Computed values

| Formula | Space group | System | Functional | Cell volume per atom [A^3/atom] | measured |
|---|---|---|---|---|---|
| NiPo | P63/mmc | - | DFT-r2SCAN | 20 | - |
| Mg3HfRh4 | P4/mmm | - | DFT-r2SCAN | 15 | - |
| B1 MnO | - | - | r²SCAN+U+rVV10 | 11 | volume = 10.97 Å³/atom (diffraction) |
| Fe7Co | P-6m2 | - | DFT-r2SCAN | 12 | - |
| AgZnGaS3 | Cm | - | HSE06+D3 | 20 | - |
| Sc2Ti3Ge4 | Pnma | - | DFT-r2SCAN | 17 | - |
| AlSb3O6 | Cmc21 | - | r²SCAN+rVV10 | 15 | - |
| Ga16MoTe7Se32 | I4/m | - | HSEsol | 26 | - |
| Mn2Fe21B6 | Fm-3m | - | DFT-r2SCAN | 10 | - |
| CaHgCd2 | Cmcm | - | DFT-r2SCAN | 24 | - |
| Y3AsN2 | P63/mmc | no spin | DFT-r2SCAN | 18 | - |
| HfBe5 | P6/mmm | - | DFT-r2SCAN | 10 | - |
| MgZr3N | Pm-3m | - | revTPSS | 18 | - |
| BaRuTeO6 | P312 | - | DFT-r2SCAN | 15 | - |
| Sn5Nb3O12F | P63/m | - | DFT-r2SCAN | 17 | - |
| Ag2BeSnTe4 | I-42m | - | HSE06+D3 | 29 | - |
| wurtzite AlN | P63mc | - | DFT-r2SCAN | 10 | volume = 10.43 Å³/atom (diffraction) |
| Y12Co5Bi | Immm | - | DFT-r2SCAN | 25 | - |
| MgZnSeS | P3m1 | - | DFT-r2SCAN | 23 | - |
| Nb2Cu | Fmmm | - | DFT-r2SCAN | 16 | - |
| Mn3Al9Si | P63/mmc | - | DFT-r2SCAN | 14 | - |
| CaAl2O4 | P21/m | - | r²SCAN+rVV10 | 10 | CaAl2O4 (P21/c): volume = 12.73 Å³/atom (diffraction) |
| B2 ScZn | - | - | r²SCAN+rVV10 | 18 | volume = 18.80 Å³/atom (diffraction) |
| Rh4ZnAl3 | Pmmm | - | DFT-r2SCAN | 13 | - |
| In4Sb2Se9 | P21/m | - | r²SCAN+rVV10 | 27 | - |
| HfWO4 | Cmmm | - | r²SCAN+rVV10 | 12 | - |
| Ni2Rh3 | C2/m | - | DFT-r2SCAN | 13 | - |
| La7InAl7HfO24 | Cm | - | r²SCANh | 11 | - |
| BaPt5 | P6/mmm | - | DFT-r2SCAN | 19 | - |
| NbMnP | Pnma | - | DFT-r2SCAN | 13 | - |
| Nb4GaC2 | Cmcm | - | DFT-PBEsol | 14 | - |
| Cd2UO5 | C2/c | - | DFT-r2SCAN | 15 | - |